Computed values

When an atomically thin sheet of ZrSSe is calculated with DFT-r2SCAN (remark: without LO-TO splitting), the highest-frequency Γ mode without LO–TO splitting is 323 cm^-1.

We ran PET-OMat-S (machine-learned potential) on Te₂MoO₉ in Cmmm, #65 (remark: without LO-TO splitting) and found that its highest-frequency Γ mode without LO–TO splitting is 850 cm^-1.

In the lab, unstrained PtSb2 (Pa-3) shows a highest zone-centre phonon of 202 cm⁻¹ (single crystal, 295 K, far-infrared reflectivity). We ran MACE-MPA-0 (machine-learned potential) on PtSb2 in Pa-3 (on the lattice of AuSb2) (remark: without LO-TO splitting) and found that its highest-frequency Γ mode without LO–TO splitting is 143 cm^-1.

When CuPt-type In₀.₅Al₀.₅P is calculated with DFT-PBEsol (remark: without LO-TO splitting), the highest-frequency Γ mode without LO–TO splitting is 418 cm^-1.

We ran DFT (LDA) on Ge5Si in Imm2 (+1.5% biaxial strain in the (001) plane, other dimensions held) (remark: without LO-TO splitting) and found that its highest-frequency Γ mode without LO–TO splitting is 383 cm^-1.

When ordered Si₀.₅Sn₀.₅ in P6₃mc, #186 is calculated with PET-OMat-S (machine-learned potential) (remark: without LO-TO splitting), the highest-frequency Γ mode without LO–TO splitting is 334 cm^-1.

When Hf2PtZn in P4mm is calculated with MACE-MPA-0 (machine-learned potential) (remark: without LO-TO splitting), the highest-frequency Γ mode without LO–TO splitting is 153 cm^-1.

Experiment gives SrTiO3 (Pm-3m) a highest zone-centre phonon of 546 cm⁻¹ (cubic perovskite, earlier experimental reports). We ran DFT-PBEsol on cubic STO (remark: without LO-TO splitting) and found that its highest-frequency Γ mode without LO–TO splitting is 533 cm^-1.